DFT results

We ran HSE06 on a thin (100)-oriented layer of NiIr3 (approximately 8 Å thick, with Pt on the outermost Ir sites) and found that its calculated band gap is 0.00 eV.

We ran r2SCAN50 on Cd5BeS3Te3 (Cm) and found that its calculated band gap is 3.98 eV.

We ran HSE06 on a (110) film of HfPtNiIn (about 9 Å thick, with Cd for the outermost In) and found that its calculated band gap is 0.00 eV.

We ran HSE06 on a (001) film of Mg2Pd2Ga3 (about 12 Å thick (on the ordered crystal's own axes), with Al for the outermost Ga) and found that its calculated band gap is 0.00 eV.

When ErIr2Si2 (I4/mmm) is calculated with r2SCAN, the calculated band gap is 0.00 eV.

When the (100) surface of RbAgO2 (C2/c) (16.3 Å film) is calculated with HISS, the calculated band gap is 2.91 eV.

When the (100) RuNb2Si2 surface (No. 127) (6.1 Å slab) is calculated with HSE06, the calculated band gap is 0.00 eV.

We ran vdW-DF-cx on a 2D slab of GaIn3Te2Se2 and found that its calculated band gap is 1.14 eV.

When Nb5CoRu5Pt (Imm2) is calculated with HISS, the calculated band gap is 0.00 eV.

When the (11-20) surface of Sc3Zn2Ga (P-3m1) (7.0 Å film) is calculated with LDA, the calculated band gap is 0.00 eV.

We ran r2SCAN on the (010) surface of Gd2Si2O7 (P21/c) (5.5 Å film) and found that its calculated band gap is 3.88 eV.

When the (010) surface of Ba2GaSnAs (P21/m) (6.9 Å film) is calculated with PBEsol, the calculated band gap is 0.00 eV.

In experiments on BaSbO3 (breathing-distorted cubic perovskite, Fm-3m), the smallest direct gap is 2.54 eV (powder, 300 K, diffuse reflectance spectroscopy). We ran HSE06 on BaSbO3 (No. 148) and found that its calculated band gap is 1.55 eV.

We ran HSE06 on the (0001) rhombohedral NdOF surface (No. 166) (13.0 Å slab) (remark: doubtful) and found that its calculated band gap is 5.12 eV.

We ran MGGAC on the (100) NbTaTi surface (No. 107) (6.5 Å slab) and found that its calculated band gap is 0.00 eV.

When the (11-20) Nb2CN surface (No. 187) (7.5 Å slab) is calculated with HSE06, the calculated band gap is 0.00 eV.